Calculated properties

As measured, unstrained Si3N4 (P31c) has a volume of 10.49 Å³/atom (diffraction). Within DFT (PBE), α-Si3N4 (P31c) (+1% biaxial strain in the (0001) plane) is found to have a V/N of 10.8 Å³ per atom.
trigonal Sr2TiCrTe6 (P-3m1, No. 164) was studied in DFT (PBE), where its E_form equals -0.84 eV atom⁻¹.